Computed values

formula	space group	case	theory	remark	result	experiment
chalcopyrite As2BeGe	-	(110)-oriented surface, thickness t = 7.6 Å	GGA-PBEsol	-	ionisation energy 5.04 eV	-
FeScSi	#129	(100)-oriented surface, thickness t = 5.8 Å	HSE12s	doubtful: it includes the strain energy of another functional's geometry	surface energy σ 2.28 J/m²	-
CaPd6Y	#187	neutral palladium vacancy (VPd) (site 2 of 2), 24 atoms/cell	r2SCAN+SOC	-	DOS within ~0.4 eV of E_F 0.550 states/eV per atom	-
ScRh2Si2	I4/mmm	(100) surface, 5.9 Å film	DFT-LDA	-	surface energy σ 2.43 J/m²	-
MoReS4	#6	2D sheet, 1L	HSE06+D3(BJ)	-	computed E_g (direct) 1.284 eV; m_h* (harmonic average over directions) 1.007 m0	-
BaFeO6I	P312	neutral Ba interstitial, 27-atom cell	B1WC	not the ground state; doubtful	computed width of the largest electronic gap close to E_F 0.609 eV	-
FNbO4Zr	#17	chlorine atom occupying an oxygen lattice site (ClO) (next to 1 Nb), sublattice concentration 1/16	r2SCAN+D3(BJ)-ATM	-	computed HOMO-LUMO gap 0.000 eV	-
gold (Au)	#225	sodium on a lattice site (NaAu), sublattice concentration 1/27	r2SCAN meta-GGA	doubtful	DOS within ~0.4 eV of E_F 0.277 states/eV per atom	-
CdLi2Se2SiTe2	#5	-	rMS-RPBEl	-	ΔH_f -0.67 eV per atom	-
Sc2Nb3C4	C2/m	-	r2SCAN meta-GGA	-	mean separation ⟨d⟩ between scandium and its 4 closest neighbors 2.281 Å	-
ordered Cd0.6Zn0.4Se0.2Te0.8	#22	bromine atom occupying a tellurium lattice site (BrTe) (next to 2 Cd and 2 Zn), sublattice concentration 1/12	GGA-PBEsol	-	substitution energy 0.50 eV	-
Mg2ZrPt3	P4/mmm	neutral Pt vacancy (next to 4 Mg, 4 Pt and 4 Zr), 24-atom cell, from the pure elements	MACE-MPA-0 (machine-learned potential)	-	E_form 2.20 eV	-
AsS6Sb3	-	neutral sulfur vacancy (VS) (site 5 of 6) in a sheet, 40 atoms/cell	GGA-PBEsol	doubtful	ionisation energy 5.29 eV	-
t-lanthanum orthovanadate	-	-	PBEsol+U	-	V/N 15.0 Å^3/atom	LaVO4 (P21/c): volume = 13.91 Å³/atom (diffraction)
AsCrS4	#12	-	PBEsol+U+SOC	-	magnetization M 0.50 μB/atom	-
SZr2	#194	-	HSE06 hybrid DFT	-	DOS within ~0.4 eV of E_F 0.342 states/eV per atom	-
Ca2LaO6Ta	#148	zirconium atom occupying a tantalum lattice site (ZrTa), sublattice concentration 1/7	r2SCAN meta-GGA	-	net spin magnetisation per cell 1 μ_B; maximum site-projected spin moment 0.090 μ_B	-
Bi2Sn3As6	Cm	Pb substituting for Sn (site 3 of 3), 1 in 9	rev-vdW-DF2	-	DOS within ~0.4 eV of E_F 0.284 states/eV per atom	-
AuCuGe2La	#119	neutral lanthanum self-interstitial (La_i), 25 atoms/cell	GGA-PBEsol	-	DOS within ~0.4 eV of E_F 0.346 states/eV per atom	-
AgMnTiS4	Imma	neutral S-on-Ag antisite, 28-atom cell, from the pure elements	GGA-PBEsol	-	E_form 0.52 eV	-
Cu2Ti	#63	(010)-oriented surface, thickness t = 11.3 Å	HSE06 hybrid DFT	doubtful: it includes the strain energy of another functional's geometry	surface energy σ 1.86 J/m²	-
Ta6TiW5	#71	(001)-oriented surface, thickness t = 13.6 Å	HSE06 hybrid DFT	-	computed bandgap 0.00 eV	-
6H-barium ruthenium trioxide	-	phosphorus atom occupying an oxygen lattice site (PO) (site 2 of 2), sublattice concentration 1/18	r2SCAN meta-GGA	-	DOS within ~0.4 eV of E_F 0.594 states/eV per atom	-
AuInSn	#216	(110)-oriented surface, thickness t = 11.7 Å	DFT-LDA	-	DOS within ~0.2 eV of E_F 0.442 states/eV per atom	-